Calculated properties

r²SCAN gives tetragonal BaTa4O6(100) surface (No. 123) a surface energy of 1.55 J/m2.
LDA gives monoclinic Ba3CaPd (No. 8) a total magnetic moment per atom of 0.00 μB per atom.
r2SCAN+rVV10 predicts that the (001) surface of InSbS3 (Pnma) has a surface energy of 0.21 J/m2.
r²SCAN gives tetragonal Ag2GaAlS4 (No. 82) an atomic volume of 21.4 A^3/atom.
In the lab, LaIn3 (Pm-3m) shows an electron–phonon coupling constant of 0.44 (by McMillan's formula, from Tc and heat capacity). linear response in r2SCAN gives cubic LaIn3 (No. 221) an electron-phonon coupling constant λ (r2SCAN) of 0.58.
r2SCAN+U gives scheelite SrWO4 (I41/a) a shear modulus of 36 GPa and an elastic modulus of 92 GPa.
r²SCAN predicts that monoclinic Fe8Co3(010) surface (No. 12) has a surface energy of 2.66 J/m2.
r2SCAN+rVV10 predicts that SnSiSe3 (C2/m) has a total magnetic moment per atom of 0.00 μB per atom.
r²SCAN predicts that tetragonal Hf2AsO2 (No. 139) has a total magnetic moment per atom of 0.00 μB per atom.
HSE06 predicts that tetragonal Na2BaGeTe4 (No. 121) (remark: without LO-TO splitting) has a top zone-centre optical mode of 225 cm-1.
r²SCAN gives orthorhombic Ti5Al2Sn (No. 69) a ΔEf of -0.37 eV atom⁻¹.
r²SCAN predicts that βII-Li2FeSiO4 has a ΔEf of -2.37 eV atom⁻¹.
HSE06+D3 gives tetragonal Ag2BeGeTe4 (No. 82) an atomic volume of 27.1 A^3/atom.
rev-vdW-DF2 gives Y4As3 (R-3m) a density ρ of 5.23 g/cm³, an energy above the convex hull of competing phases of 52 meV per atom and a density of states at the Fermi energy of 0.36 per eV per atom.
r²SCAN gives tetragonal Ba2NbVO6 (No. 139) (remark: only rough, in a semimetal) a ratio of the second-largest to the largest principal plasma energy of 0.97.
a photodiode's simulation (drift-diffusion, with HSE06's gap and carriers and r2SCAN's spectrum) predicts that Cd4ZnS5 (R3m) (remark: for evenly absorbed light, since the calculation absorbs none) has a photodiode cut-off frequency of 1.88 GHz and a saturation photocurrent density of 268.0 A/cm².
r²SCAN gives cubic perovskite SrFeO3(110) surface a work function Φ of 5.77 eV.
r²SCAN gives orthorhombic ZrCoGe(210) surface (No. 62) a work function Φ of 4.17 eV.
derived from AMSET without the carriers' screening of phonons (r2SCAN's bands fitted to HSE06's, with spin-orbit coupling), and from the phonons' Boltzmann equation (r2SCAN+rVV10) predicts that YBi3Te6 (R3m) has a peak n-type ZT at 600 K with the lattice thermal conductivity scaled from 300 K of 0.467.
HSE06, with r2SCAN's spin-orbit correction gives zinc-blende CdTe (F-43m) a calculated photodiode band gap of 1.31 eV.
Boltzmann equation in r2SCAN+U, with Ta's mass set to 92.9 predicts that Ba2CrTaO6 (P63/mmc) (temperature: 300, mass of: Ta, mass: 92.9) (remark: without scattering by spins) has a κ_lat,b(300 K) from r²SCAN+U BTE calculations with the mass of one atomic species changed of 5.92 W/m-K and a r²SCAN+U Boltzmann transport lattice thermal conductivity κ_lat along c at 300 K with one element assigned a different mass of 5.56 W/m-K.
r²SCAN gives monoclinic Sc5O7 (No. 12) a total magnetic moment per atom of 0.00 μB per atom.
r2SCAN+rVV10 gives Sb3Se2 (R-3m) a ΔEf of -0.12 eV atom⁻¹.
r²SCAN predicts that the (001) surface of Hf3AlO (Cmcm) has a surface energy of 1.98 J/m2.